DFT results

HSE03 predicts that BrCr2ITe2 (Pmm2) (non-spin-polarized) has a calculated bandgap energy of 0.00 eV. TASK gives γ-O2Se (Pmc21) (under biaxial strain of -2% in the (001) plane) a calculated bandgap energy of 4.55 eV. r2SCANh predicts that SiC (Pnnm) has a calculated bandgap energy of 1.73 eV. In the lab, SiC (hexagonal, c = 1.5117 nm, P63mc) shows a band gap of 2.86 eV (300 K). DFT-PBEsol gives CrMoP8 (C2) a calculated bandgap energy of 0.00 eV. DFT (r2SCAN) predicts that CrMg3 (I4/mmm) has a calculated bandgap energy of 0.00 eV. vdW-DF3-opt1 gives C4H8N2O3 (P21) (at 2 GPa) a calculated bandgap energy of 4.28 eV. When C4H8N2O3 (P21) at ambient pressure is measured, the optical gap is 4.95 eV (powder, 300 K, optical absorption onset). hybrid DFT (HSE06) gives Ag3Al2Sr (P6/mmm) (under uniaxial strain of +1.5% in the [0001] direction) a calculated bandgap energy of 0.00 eV. N12-SX predicts that CSiTiW (R3m) (under biaxial strain of +2.4% in the (0001) plane) has a calculated bandgap energy of 0.00 eV. DFT (r2SCAN) gives AlLiO6Zr2 (Pmm2) a calculated bandgap energy of 2.79 eV. DFT (r2SCAN) gives Sn4Ge5Si5 (R3m) (-1% biaxial strain in the (0001) plane) a calculated bandgap energy of 0.00 eV. HSE03+SOC gives Rb2TeSeS4 (P1) (+1.2% uniaxial strain along [001]) a calculated bandgap energy of 1.82 eV. HSE06@PBE predicts that CaO4Se (I41/a) (same cell size and shape as CaMoO4) has a calculated bandgap energy of 5.50 eV.